DFT results

- tetragonal barium metaplumbate(100) slab [I4/mcm, No. 140], 12.0 Å thick: PBEsol ionization energy 6.03 eV
- LiFe6Ge4(0001) slab [R-3m, No. 166], 6.4 Å thick: PBEsol magnetic moment per atom 0.98 Bohr magnetons per atom
- Ti3Nb3Al2C4 [P3m1, No. 156]: PBEsol DOS within ~0.4 eV of EF 0.327 states/eV per atom
- Zn4SnSiO8 [F-43m, No. 216]: PBE a-axis length 8.521 angstrom
- Sn2Si3CGe4(010) slab [Cm, No. 8], 3.9 Å thick: HSEsol ionization energy 5.28 eV
- Ni3Sb(100) slab [Pmmn, No. 59], 6.4 Å thick: vdW-DF2 electron work function 4.51 eV
- ScTaB2 [Pmn21], (100) surface, 9.4 Å film: PBE theoretical band-gap energy 0.00 eV
- hexagonal gallium telluride: PBE+D3(BJ) average volume per atom 29.9 Å^3/atom; vs measured: GaTe (C2/m): volume = 29.94 Å³/atom (diffraction)
- ordered In0.5Ga0.5Sb(010) slab [Cm, No. 8], 5.7 Å thick: PBEsol ⟨dNN⟩ 2.950 angstrom, film thickness t from the outermost nuclear positions 3.607 angstrom, minimum nearest-neighbour distance 2.884 angstrom
- Janus SnSSe, two-dimensional structure, 4-layer slab: HSE06@PBE theoretical band-gap energy 1.06 eV; vs measured: SnSSe (alloy, P-3m1): band gap = 1.59 eV (nanostructure, diffuse reflectance)
- WC-type molybdenum monocarbide, neutral molybdenum monovacancy, Mo-rich limit, 36-atom supercell: r2SCAN+rVV10+SOC (remark: doubtful: it includes the strain energy of another functional's geometry) E_form 6.27 eV
- δ′-niobium nitride(10-10) slab [P63/mmc, No. 194], 10.2 Å thick: r2SCAN electron work function 3.75 eV; vs measured: NbN (phase not stated): work function = 3.92 eV